Computed values

Q: What does DFT-r2SCAN give for Bi2InGaO6 in P21/c?
A: The bulk elastic modulus is 161 GPa.

Task: estimate the DFT-r2SCAN result for Y5Si4 in P21/c.
Answer: bulk elastic modulus 76 GPa

Q: What does DFT-r2SCAN give for tetragonal ScMnCo2C in P4/mmm?
A: The bulk elastic modulus is 134 GPa.

Q: What does DFT-r2SCAN give for tetragonal WNiRu2 in P4/mmm?
A: The bulk elastic modulus is 312 GPa.

Task: estimate the DFT-r2SCAN result for Ca2Ir2B in Immm.
Answer: bulk elastic modulus 86 GPa

Task: estimate the DFT-r2SCAN result for tetragonal Ti2Cu2GeSiAs2 in P-4m2.
Answer: bulk elastic modulus 127 GPa

Task: estimate the DFT-r2SCAN result for cubic TiCu2Au in Fm-3m.
Answer: bulk elastic modulus 169 GPa

Q: What does r2SCAN+rVV10 give for rhombohedral Ba2PtZn in R3m?
A: The bulk elastic modulus is 21 GPa.

Q: What does DFT-r2SCAN give for tetragonal Cu2ZnHfS4 in I-42m?
A: The bulk elastic modulus is 80 GPa.

Task: estimate the DFT-r2SCAN result for orthorhombic Ni5RhCu2 in Immm.
Answer: bulk elastic modulus 207 GPa

Q: What does r2SCAN+rVV10 give for Sr4Te3Se in P2/c?
A: The bulk elastic modulus is 39 GPa.

Task: estimate the DFT-r2SCAN result for tetragonal La2Co3NiSi4 in P-4m2.
Answer: bulk elastic modulus 116 GPa

Q: What does DFT-r2SCAN give for orthorhombic Mg5Sn3 in Cmmm?
A: The bulk elastic modulus is 41 GPa.

Task: estimate the DFT-r2SCAN result for triclinic HoWO4Br in P-1.
Answer: bulk elastic modulus 58 GPa

Q: What does DFT-r2SCAN give for Sc5TaN6 in C2/m?
A: The bulk elastic modulus is 235 GPa.

Measurements on MgTa2O6 (P42/mnm) find a bulk modulus of 205.8 GPa (powder, high-pressure synchrotron X-ray diffraction).
Task: estimate the DFT-r2SCAN result for orthorhombic MgTa2O6 in Pmn2_1.
Answer: bulk elastic modulus 145 GPa

Task: estimate the DFT-r2SCAN result for Rb3Nb(O2)4 in I-42m.
Answer: bulk elastic modulus 34 GPa

Q: What does DFT-r2SCAN give for rhombohedral Ta3V3Pt2 in R32?
A: The bulk elastic modulus is 224 GPa.

Q: What does DFT-r2SCAN give for MoNi6Sb in Pmm2?
A: The bulk elastic modulus is 219 GPa.

Task: estimate the DFT-r2SCAN result for orthorhombic Sc3HfAs4 in Cmmm.
Answer: bulk elastic modulus 102 GPa

Q: What does r2SCAN+rVV10 give for PO2F in P212121?
A: The bulk elastic modulus is 26 GPa.

Task: estimate the r2SCAN+rVV10 result for triclinic C6H17GeN3S3 in P-1.
Answer: bulk elastic modulus 16 GPa

Task: estimate the r2SCAN+rVV10 result for triclinic C3H10ClN3S in P-1.
Answer: bulk elastic modulus 19 GPa

Task: estimate the DFT-r2SCAN result for rhombohedral Mg4NiRh3 in R-3m.
Answer: bulk elastic modulus 121 GPa